GGA-PBEsol run on BaMg2PNO8 (P3) finished: atomic volume = 14.2 Å^3/atom
GGA-PBEsol run on Bi2AuMg6 (P-62m, #189) finished: atomic volume = 23.1 Å^3/atom
r²SCAN run on HfZr2Se4 (P1) finished: atomic volume = 22.5 Å^3/atom
GAM run on Al4GaN5 (Immm, #71) finished: atomic volume = 8.7 Å^3/atom
GGA-PBEsol run on SnTlCaLi (F-43m, #216) finished: atomic volume = 24.5 Å^3/atom
GGA-PBEsol run on Ga3AlPt4Ti4Li4 (I4mm, #107) finished: atomic volume = 14.7 Å^3/atom
GGA-PBEsol run on Ru4Ca4BC3 (I4mm, #107) finished: atomic volume = 18.8 Å^3/atom
HSE06 run on cadmium selenide (P42/mnm, #136) finished: atomic volume = 30.5 Å^3/atom; vs experiment: CdSe (P63mc): volume 28.05 Å³/atom (diffraction)
r²SCAN run on Al5N3As2 (C2) finished: atomic volume = 14.3 Å^3/atom
PET-OMAD-S (machine-learned potential) run on NbV3Mo2Al2 (C2) finished: atomic volume = 14.4 Å^3/atom
r²SCAN run on SrCaCr2O8 (I-4m2) finished: atomic volume = 14.6 Å^3/atom
HSE06 run on InGa3As2P2 (Pmm2) finished: atomic volume = 22.9 Å^3/atom
HSE06 run on thortveitite-type cadmium pyrovanadate finished: atomic volume = 14.2 Å^3/atom; vs experiment: Cd2V2O7 (P-1): volume 12.79 Å³/atom (296 K, diffraction)
GGA-PBEsol run on SnCr2Nb6 (Imm2, #44) finished: atomic volume = 16.5 Å^3/atom
SevenNet-l3i5 (machine-learned potential) run on InHgTlCl6 (P312, #149) finished: atomic volume = 32.0 Å^3/atom
r²SCAN run on Ni2Sn3 (P63/mmc) finished: atomic volume = 18.7 Å^3/atom